Simulation summary

With MACE-MPA-0 (machine-learned potential), we obtain for SrCaZr<sub>2</sub>O<sub>6</sub> in #225 an atomic volume of 14.6 A^3/atom.
With LDA, we obtain for ZrTi<sub>3</sub>N<sub>4</sub> in #166 ((0001) plane strained biaxially by +3%) a near-Fermi-level density of states (DOS, window half-width ≈ 0.2 eV) of 0.427 states/eV per atom.
Calculations on vanadium dioxide in #62 with HSE06 yield a net spin moment of 0.33 μ_B/atom.
With r2SCAN, we obtain for Mn2CuAl in Pmmm a near-Fermi-level density of states (DOS, window half-width ≈ 0.2 eV) of 0.609 states/eV per atom, a mean Fermi velocity ⟨v<sub>F</sub>⟩ of 3.736 10⁵ m/s, a spin polarization P close to the Fermi level of -53.07 % and a largest atomic spin magnetic moment of 3.259 μB.
With MACE-MPA-0 (machine-learned potential), we obtain for tetrataenite (NiFe) ((001) plane strained biaxially by -2.4%) an atomic volume of 11.1 A^3/atom. In the lab, unstrained NiFe (P4/mmm) shows a volume of 11.49 Å³/atom (diffraction).
With PBE, we obtain for CaIrO3 in Cmcm an atomic volume of 11.7 A^3/atom. Experimentally, it has a volume of 11.34 Å³/atom (298 K, diffraction).
With SCAN, we obtain for Pb<sub>2</sub>SnHfO<sub>6</sub> in #160 an electron band mass of 0.35 m_e.
With MACE-MPA-0+D3(BJ) (machine-learned potential), we obtain for In2Ge2O7 in Fd-3m (at 4 GPa) an atomic volume of 10.5 A^3/atom. Experiment gives In2Ge2O7 (C2/m) at ambient pressure a volume of 12.54 Å³/atom (diffraction).
With PBEsol, we obtain for HfW<sub>3</sub>Mo<sub>2</sub>N<sub>6</sub> in #164 ((0001) plane strained biaxially by -1%) a near-Fermi-level density of states (DOS, window half-width ≈ 0.4 eV) of 0.388 states/eV per atom, a strain energy of 4.948 meV atom⁻¹ and an average of the two in-plane principal stresses (tension taken as positive) of -7.200 GPa.
Calculations on NiAs-type molybdenum mononitride in #194 ((0001) plane strained biaxially by +4.5%) with PBE yield an atomic volume of 10.7 A^3/atom. In experiments on unstrained MoN (P63mc), the volume is 10.01 Å³/atom (diffraction).
With PBE, we obtain for In3GaAlSb5 in Cm (+0.5% uniaxial strain along [100]) a distance from Ga to its farthest first-shell neighbor of 2.735 Å and a strain averaged over the two transverse directions of -0.111 %.
Calculations on MnFe<sub>2</sub>Pt<sub>9</sub> in #123 with MACE-MPA-0 (machine-learned potential) yield a shear modulus (VRH average) of 93.95 GPa, an E<sub>Hill</sub> of 249.4 GPa, a C<sub>11</sub> of 335.2 GPa, a C<sub>12</sub> of 193.8 GPa, a C<sub>13</sub> of 193.5 GPa and a C<sub>33</sub> of 331.6 GPa.
With r²SCAN+rVV10, we obtain for Ag3Sb in Pmm2 (+1% uniaxial strain along [001]) an atomic volume of 19.4 A^3/atom. In experiments on unstrained Ag3Sb (Pmm2), the volume is 18.69 Å³/atom (diffraction).
Calculations on Rb<sub>2</sub>PbCdCl<sub>6</sub> in #123 (lattice parameters set to Cs<sub>2</sub>PbCdCl<sub>6</sub> values) with HSE06@PBE yield a calculated band gap of 1.85 eV.
With PBE, we obtain for FePt2 in I4/mmm (on the lattice of FeNi2) a net spin moment of 0.74 μ_B/atom.
With LDA, we obtain for Ba<sub>3</sub>Sn<sub>2</sub>As<sub>4</sub> in #14 (+3.6% uniaxial strain parallel to [001]) a unit-cell parameter a of 7.867 Å, a unit-cell edge length b of 19.40 Å, a c-axis lattice parameter of 8.148 Å, a mass density of 5.475 g/cm³, a mean nearest-neighbour (NN) spacing of 2.832 Å and a shortest Sn–X distance (X in the first shell) of 2.588 Å. In experiments on Ba3Sn2As4 (P21/c), a = 8.066, b = 19.861, c = 7.931 Å (X-ray diffraction, on the paper's own axes).
With HSE06, we obtain for SnPbSTe in #160 a calculated direct band gap of 1.771 eV.
With AM05, we obtain for Ge<sub>3</sub>Si<sub>2</sub>C in #156 ((0001) plane strained biaxially by -1%) an atomic volume of 18.1 A^3/atom.
With SevenNet-0 (machine-learned potential), we obtain for TlIn<sub>3</sub>As<sub>4</sub> in #156 a frequency of the lowest Γ-point optical mode (negative values denote imaginary frequencies) of 27.67 1/cm.
With r2SCAN, we obtain for a sheet of WMoSe4 (+2% biaxial strain in its plane) an electron affinity of 4.19 eV.
Calculations on B2 CaHg with PBEsol yield an atomic volume of 26.0 A^3/atom.
With PET-MAD-S 1.6 (machine-learned potential), we obtain for Zr3NbTi4Si8 in Pmm2 (+0.8% biaxial strain in the (010) plane) an atomic volume of 16.4 A^3/atom.
With rev-vdW-DF2, we obtain for CdSn<sub>2</sub>Se<sub>2</sub>Te in #15 (C2 ordering, 56% unlike pairs) a B<sub>0</sub> of 41 GPa.
Calculations on ReAsBr in #187 with r2SCAN yield a near-Fermi-level density of states (DOS, window half-width ≈ 0.2 eV) of 0.870 states/eV per atom.
Calculations on SnV<sub>3</sub>Ge<sub>4</sub> in #215 with PBEsol yield a net spin moment of 0.35 μ_B/atom.
With PBE+D3(BJ), we obtain for 1T-NbS2 in P-3m1 a mass density of 4.751 g/cm³, a mean nearest-neighbour (NN) spacing of 2.469 Å, a unit-cell parameter a of 3.322 Å, a c-axis lattice parameter of 5.742 Å and a Nb-site bond length averaged over the 6 nearest neighbours of 2.469 Å. In the lab, NbS2 (P-3m1) shows a = 3.42, c = 5.938 Å (film, 293 K, synchrotron powder XRD). In the lab, NbS2 (phase not stated) shows a density of 4.4 g/cm³.
Calculations on BaCoSO in Cmcm (-2% biaxial strain in the (100) plane) with PET-OMat-S (machine-learned potential) yield an atomic volume of 19.7 A^3/atom.
With GFN1-xTB (tight binding), we obtain for NaAg3I4 in P-43m (+1.5% biaxial strain in the (001) plane, other dimensions held) a direction-averaged hole mass m<sub>h</sub> (harmonic mean) of 0.773 m_e, a strain energy of 3.549 meV atom⁻¹ and an average of the two in-plane principal stresses (tension taken as positive) of 0.982 GPa.
With rigid-ion Morse (force field), we obtain for BST50 in #107 (applied [001]–[100] shear of +4.5%) (remark: doubtful) a strain energy of 10.12 meV atom⁻¹ and a shear stress of 5.785 GPa.
With LDA, we obtain for Sc<sub>2</sub>InGaS<sub>6</sub> in #8 ((001) plane strained biaxially by -2%) a direction-averaged hole mass m<sub>h</sub> (harmonic mean) of 0.578 m_e.
With PBE, we obtain for LiCuO in #63 an atomic volume of 13.2 A^3/atom. Experiment gives LiCuO (I4/mmm) a volume of 11.50 Å³/atom (diffraction).
With PBEsol, we obtain for W<sub>2</sub>MoSi<sub>6</sub> in #21 ((001) plane strained biaxially by +1%) a frequency of the lowest Γ-point optical mode (negative values denote imaginary frequencies) of 155.0 1/cm.